First-principles data

crystal & space group & case & method & remark & result & lab value \\
\hline
Ba$_2$Cu$_3$O$_5$ & Cmmm & - & DFT-r2SCAN & - & cell volume per atom 15 Å^3/atom & - \\
YScInN$_3$ & Imm2 & uniaxially strained by -0.75% along [001] & MS2 & - & CBM effective mass 0.41 m0 & - \\
N & C2/m & P = 1 GPa & HSE06+D3 & doubtful & directionally averaged hole effective mass (harmonic mean) 4.374 m0 & - \\
ZnN6 & C2 & - & DFT-r2SCAN & - & cell volume per atom 14 Å^3/atom & - \\
WSi$_2$ & Pnma & biaxial ε$_∥$ = +1.6%, (001) plane & PET-OMat-S (machine-learned potential) & - & cell volume per atom 15 Å^3/atom & unstrained WSi2 (I4/mmm): volume 13.48 Å³/atom (diffraction) \\
Pb$_7$S$_5$Se$_2$ & R-3m & P = 6 GPa & DFT-r2SCAN & - & cell volume per atom 25 Å^3/atom & - \\
Zn$_2$V$_3$MnO$_8$ & R-3m & biaxial ε$_∥$ = -0.75%, (0001) plane & BEEF-vdW & - & calculated electronic band gap 0.0 eV & - \\
Cu$_5$Au$_5$Sn$_2$ & P2 & P = 2.5 GPa & BEEF-vdW & - & calculated electronic band gap 0.0 eV & - \\
CdGeTeO$_6$ & P-31c & - & DFT-PBEsol & - & configurational energy (P312 ordering taken as zero) -0.294 meV per atom & - \\
Ti & P6/mmm & uniaxially strained by +0.5% along [0001] & HSE12s & - & cell volume per atom 17 Å^3/atom & unstrained Ti (P63/mmc): volume 17.66 Å³/atom (diffraction) \\
Ti$_2$Sn$_2$S$_5$Se$_3$ & P3m1 & - & PET-OMat-S+D3(BJ) (machine-learned potential) & - & enthalpy of formation -0.8 eV per atom & - \\
Cu$_5$Al$_4$ & I4/mmm & uniaxially strained by -3% along [100] & DFT (LDA) & - & electronic DOS in a window of about ±0.2 eV centered on the Fermi energy 0.314 states/eV per atom & - \\
C$_{10}$H$_6$Cl$_2$N$_2$S$_2$ & P-1 & - & HSE06+D3 & - & maximum first-shell bond length around nitrogen 1.376 Å & - \\
Ca$_2$MgHgBi$_4$ & I-4m2 & - & DFT (LDA) & - & calculated electronic band gap 0.0 eV & - \\
Cd$_4$ZnS$_4$Se & R3m & - & DFT-r2SCAN & - & directionally averaged hole effective mass (harmonic mean) 0.351 m0 & - \\
Ca2Co3Cd & R-3m & - & r2SCAN+rVV10 & - & elastic stiffness constant C$_{13}$ 39.08 GPa; elastic stiffness constant C$_{33}$ 117.4 GPa; elastic stiffness constant C$_{44}$ 22.81 GPa; maximum atom-resolved spin moment 1.651 μB; orbital moment m$_{orb}$ of the most strongly magnetic element 0.089 μB; Poisson's ratio (Hill) 0.307 & - \\
MoBr$_3$ & Pm-3m & - & DFT (LDA) & not the ground state; doubtful & electronic DOS in a window of about ±0.2 eV centered on the Fermi energy 1.248 states/eV per atom; mean Fermi velocity ⟨v$_F$⟩ 4.046 10⁵ m/s; maximum atom-resolved spin moment 0.000 μB & - \\
ScMnC2 & P4/nmm & - & mBEEF & - & electronic DOS in a window of about ±0.2 eV centered on the Fermi energy 0.339 states/eV per atom; spin polarization near E$_F$ -30.75 %; maximum atom-resolved spin moment 2.248 μB & - \\
C4H14Cl2CoN2O6 & P21/c & - & DFT-r2SCAN & - & lowest zone-centre optic mode frequency (negative when imaginary) 48.35 1/cm & - \\
Nb$_2$Ru & P-3m1 & - & DFT-PBEsol & - & electronic DOS in a window of about ±0.2 eV centered on the Fermi energy 0.479 states/eV per atom & - \\
Ge$_4$SeTe$_3$ & Cm & - & r2SCAN-L & doubtful: it includes the strain energy of another functional's geometry & enthalpy of formation -0.1 eV per atom & - \\
TiPdS$_2$ & P-6m2 & - & MACE-MPA-0 (machine-learned potential) & - & elastic stiffness constant C$_{44}$ 12.26 GPa; Poisson's ratio (Hill) 0.350; isotropic aggregate V$_P$ 4.852 km/s; transverse sound velocity v$_t$ of the polycrystalline aggregate 2.333 km/s; Debye temperature derived from elastic moduli 296.0 K & - \\
Ta$_{11}$Cr & Cmmm & biaxial ε$_∥$ = +1.6%, (100) plane & PET-OMat-S (machine-learned potential) & - & cell volume per atom 18 Å^3/atom & - \\
AgAlSiSe$_4$ & I-4 & - & v2-sregTM & - & directionally averaged hole effective mass (harmonic mean) 0.935 m0 & - \\